Simulation summary

Mn2ZnC (space group R3m) by MACE-MPA-0 (machine-learned potential) → bulk modulus 116 GPa
Li4CuCl5 (space group #160) by PET-OMat-S+D3(BJ) (machine-learned potential) → bulk modulus 34 GPa
SiSTe (space group #14) by PET-OMAD-S+D3(BJ) (machine-learned potential) → bulk modulus 23 GPa
Cs3KHf4Te8 (space group R3m) by PET-OMat-S (machine-learned potential) → bulk modulus 31 GPa
Ir3CuZn4 (space group #139) by PET-OMat-S (machine-learned potential) → bulk modulus 180 GPa
RuCo2Cu (space group I-4m2) by MACE-MPA-0 (machine-learned potential) → bulk modulus 192 GPa
Gd2Pd4SiGe3 (space group #38) by SevenNet-0 (machine-learned potential) → bulk modulus 112 GPa
Nb2CoAl3 (space group #194) by MACE-MPA-0 (machine-learned potential) → bulk modulus 160 GPa
BaSrZn6In (space group #156) by PBEsol → bulk modulus 48 GPa
Sr3Ta2TiO9 (space group #164) by PBEsol → bulk modulus 188 GPa
Rb2KTa2NbO9 (space group #156) by MACE-MPA-0 (machine-learned potential) → bulk modulus 99 GPa
NaMg2AlSeS3 (space group #8) by PET-MAD-S 1.6 (machine-learned potential) → bulk modulus 48 GPa
In6Al2PtO8 (space group #225) by HISS+SOC → bulk modulus 161 GPa
CaZrO3 (space group Cmcm) by rigid-ion Morse (force field) → bulk modulus 157 GPa; vs experimental value: CaZrO3 (Pnma): bulk modulus = 154 GPa (high-pressure diffraction)
MgHfBi (space group #139) by PBEsol → bulk modulus 67 GPa
YInSe2 (space group #160) by PBEsol → bulk modulus 41 GPa
MgCrO3 (space group #148) by MACE-MPA-0 (machine-learned potential) → bulk modulus 160 GPa
InSbTe2S (space group Cm) by PET-OMat-S+D3(BJ) (machine-learned potential) → bulk modulus 34 GPa
WRu2Al (space group P4/mmm) by PET-OMat-S (machine-learned potential) → bulk modulus 250 GPa
HfFeB4 (space group Cmmm) by PBEsol → bulk modulus 280 GPa
Pd3Au4 (space group #71) by MACE-MPA-0 (machine-learned potential) → bulk modulus 142 GPa
SrAgAl6 (space group #123) by PBEsol → bulk modulus 66 GPa
La3Al3Si (space group #44) by PBEsol → bulk modulus 57 GPa
CuAl8 (space group #139) by PBEsol → bulk modulus 91 GPa
VW3 (space group #71) by r2SCAN → bulk modulus 291 GPa
FeZn2Al3Ga3 (space group P-62m) by PET-OMat-S (machine-learned potential) → bulk modulus 75 GPa
ScRhCu2 (space group I4/mmm) by LDA → bulk modulus 175 GPa
TiCo8 (space group #139) by MEAM (force field) → bulk modulus 194 GPa
In3NPSb (space group #8) by PBEsol → bulk modulus 62 GPa
NiSn2 (space group #225) by HSE06 (remark: doubtful: the k-mesh, or the interpolation on it, may be too coarse) → bulk modulus 91 GPa
TaMn4Al3 (space group #123) by PBEsol → bulk modulus 180 GPa
Cd4SSe2Te (space group I-42m) by PET-OMAD-S (machine-learned potential) → bulk modulus 49 GPa